Simulation summary

## Cd2O8SSe (Amm2, No. 38), 1/1 superlattice
MACE-MPA-0 (machine-learned potential) results
formation energy: -1.29 eV/atom

## CHfNZr (C2/m, No. 12), 1/1 superlattice
DFT (PBE) results
formation energy: -1.38 eV/atom

## YFeNi3Pt (P-6m2)
DFT (r2SCAN) results
remark: doubtful: it includes the strain energy of another functional's geometry
formation energy: -0.36 eV/atom

## Ge2MoSi2Zr (Amm2, No. 38)
PET-OMAD-S (machine-learned potential) results
formation energy: -0.38 eV/atom

## Na6ZnSn2 intermetallic (C2/m, No. 12)
DFT (PBEsol) results
remark: doubtful: it includes the strain energy of another functional's geometry
formation energy: -0.16 eV/atom

## L12 Ni3Pt (Pm-3m)
revPBE results
remark: doubtful: it includes the strain energy of another functional's geometry
formation energy: -0.07 eV/atom

## CdSSeSn (R3m, No. 160), 1/1 superlattice
DFT (PBEsol) results
formation energy: -0.46 eV/atom

## WMo2 intermetallic (Fmmm, No. 69)
DFT (PBE) results
remark: doubtful: it includes the strain energy of another functional's geometry
formation energy: 0.00 eV/atom

## AgCuNiSn (Pm), 2 + 2 superlattice
DFT (PBEsol) results
formation energy: 0.00 eV/atom

## PbHgSe2 (lead mercury selenide) (P3m1, No. 156)
SevenNet-l3i5 (machine-learned potential) results
formation energy: -0.30 eV/atom

## AlAs4Sb3 (Pmm2, No. 25)
DFT (PBE) results
formation energy: -0.01 eV/atom

## Mg2ZnCdHg2Te6 (Pmm2), 1 + 1 superlattice
DFT (PBEsol) results
formation energy: -0.43 eV/atom

## WAl5 intermetallic (P6_322, No. 182)
PET-MAD-S 1.6 (machine-learned potential) results
formation energy: -0.18 eV/atom

## Zr2TaTiSi4 (zirconium tantalum titanium silicide) (Pm, No. 6), 1/1 superlattice
DFT (PBEsol) results
formation energy: -0.84 eV/atom

## ordered LaBr1.5Cl1.5 (P-6, No. 174), 3/3 superlattice
DFT (r2SCAN) results
formation energy: -2.61 eV/atom

## YScAl2N4 (yttrium scandium aluminum nitride) (Cm, No. 8)
MACE-MPA-0 (machine-learned potential) results
formation energy: -1.35 eV/atom

## In2AlN3 (indium aluminum nitride) (P3m1, No. 156)
rSCAN results
remark: doubtful: it includes the strain energy of another functional's geometry
formation energy: -0.49 eV/atom

## Ta2NbN3 (tantalum niobium nitride) (P-62m, No. 189)
PET-OMat-S (machine-learned potential) results
formation energy: -1.18 eV/atom

## C2Mo2NbSi2W (P3m1, No. 156), 2/2 superlattice
DFT (r2SCAN) results
formation energy: -0.12 eV/atom

## Ga2AlAs3 (P3m1)
revPBE results
remark: doubtful: it includes the strain energy of another functional's geometry
formation energy: -0.39 eV/atom

## NaTaO3 (Amm2)
PW91 results
remark: doubtful: it includes the strain energy of another functional's geometry
formation energy: -2.69 eV/atom
lab value: NaTaO3 (orthorhombic perovskite, Pnma): formation enthalpy -1378 kJ/mol (powder, 298 K, oxide melt solution calorimetry with thermochemical cycle)

## V2TaNbO8 (vanadium tantalum niobium oxide) (P-4m2, No. 115), 2/2 superlattice
DFT (PBEsol) results
formation energy: -2.60 eV/atom

## CdHgSe2Te2Zn2 (Pc, No. 7), 2/2 superlattice
PET-OMat-S (machine-learned potential) results
formation energy: -0.46 eV/atom

## ordered Na0.5Li0.5Se (P6_3/mmc, No. 194)
PET-OMAD-S+D3(BJ) (machine-learned potential) results
formation energy: -0.84 eV/atom